| Crystal | Symmetry | System | Theory | Mean atomic volume [Å^3/atom] | experiment |
|---|---|---|---|---|---|
| rock-salt lithium chloride | Fm-3m | biaxial ε_∥ = +1%, (001) plane | PBE+D3(BJ) | 16.2 | unstrained LiCl (Fm-3m): volume 17.00 Å³/atom (diffraction) |
| Au1 La2 Zn1 | P4/mmm | biaxial ε_∥ = +2.4%, (001) plane | PET-OMat-S (machine-learned potential) | 27.3 | - |
| TiVCSn | P3m1 | at 12 GPa | PET-OMat-S (machine-learned potential) | 15.7 | - |
| Al4 As3 Sb1 | P-43m | under uniaxial strain of +1.5% in the [001] direction | DFT-PBE | 25.3 | - |
| S2 Se4 Sn2 Ti1 | P3m1 | - | DFT (LDA) | 22.2 | - |
| Ti2CS2 | I4/mmm | at 4 GPa | DFT (LDA) | 15.0 | - |
| cubic K3Sb | Fm-3m | at 1 GPa | DFT-r2SCAN | 35.7 | K3Sb (Fm-3m) at ambient pressure: volume 38.29 Å³/atom (diffraction) |
| defect chalcopyrite zinc gallium telluride | I-4 | - | DFT-PBEsol | 29.6 | - |
| CoNi3Si2 | P21/m | - | PET-OMat-S (machine-learned potential) | 10.9 | - |
| antiperovskite Sc3InB | Pm-3m | pressurized to 6 GPa | CHGNet 0.3.0 (machine-learned potential) | 18.9 | Sc3InB (Pm-3m) at ambient pressure: volume 18.96 Å³/atom (diffraction) |
| Se | C2/m | - | DFT (LDA) | 22.3 | Se (P21/c): volume 30.13 Å³/atom (diffraction) |
| Cd3 Mg1 O6 Zn2 | P31m | under uniaxial strain of -0.5% in the [11-20] direction | MACE-MPA-0 (machine-learned potential) | 14.5 | - |